First-principles data

Sc4PdHg in P4/mmm was studied in r²SCAN+rVV10, where its atomic volume equals 21.5 Å3/atom.
Hf2 Ni1 Sn3 in #166 was studied in LDA, where its computed E_g equals 0.00 eV.
Ba3 S1 Se3 Sr3 Te2 in #8 was studied in vdW-DF-C09 (remark: doubtful: it includes the strain energy of another functional's geometry), where its Ba₆SSe₃Te₂–Sr₆SSe₃Te₂ mixing energy (C2/m endmembers as reference) equals 3.304 meV/atom.
Within HSE06, α-AgGaO₂ (at 5 GPa) is found to have a computed E_g^dir of 3.620 eV. Experimentally, AgGaO2 (Pna21) at ambient pressure has a band gap of 2.2 eV (powder).
Within SCAN, delta-Pd₂Al₃ in #164 is found to have an atomic volume of 15.6 Å3/atom.
Within M06, double perovskite Ba₂MgTeO₆ is found to have a computed E_g^dir of 4.952 eV.
Within HSE06, Cu5 Rh1 in #65 is found to have a bulk modulus B_0 of 149 GPa.
Cd2 Ir3 Mg1 Ru3 Ti3 in #44 was studied in PBEsol, where its atomic volume equals 14.8 Å3/atom.
Within r2SCAN, Br2 Cl2 Rb2 Zn1 in #139 is found to have a volumetric mass density of 3.664 g/cm3, an average distance from each atom to its closest neighbor of 2.783 Å, a lattice parameter a of 5.043 Å, a length of lattice vector c of 16.65 Å and a mean bond length between the Zn site and its 6 nearest neighbours of 2.539 Å.
Within SevenNet-0 (machine-learned potential), Co1 Mo2 Pt5 in #38 is found to have an atomic volume of 15.1 Å3/atom.
Within r2SCAN, Pt5Cu4 in I4/mmm (remark: without LO-TO splitting) is found to have a highest optical phonon frequency at Γ of 196 1/cm.
Within r²SCAN+rVV10, Pd1 Pt2 Rh1 in #123 is found to have a density of states N(E) averaged over approximately E_F ± 0.2 eV of 1.854 states/eV per atom and a mean Fermi speed of 2.889 10⁵ m/s.
Ca1 Co3 Cu3 La3 Li2 in #5 was studied in r2SCAN, where its density of states N(E) averaged over approximately E_F ± 0.4 eV equals 0.619 states/eV per atom and its largest normal-mode wavenumber at the simulation cell's Brillouin-zone center equals 311.4 1/cm.
Within r2SCAN, In1 Ti3 in #139 is found to have a computed E_g of 0.00 eV.
Within rev-vdW-DF2, Mg1 N2 Ta1 in #166 is found to have a density of states N(E) averaged over approximately E_F ± 0.4 eV of 0.280 states/eV per atom.
Ag1 Pt1 Ti1 in #107 was studied in HSE06, where its atomic volume equals 16.1 Å3/atom.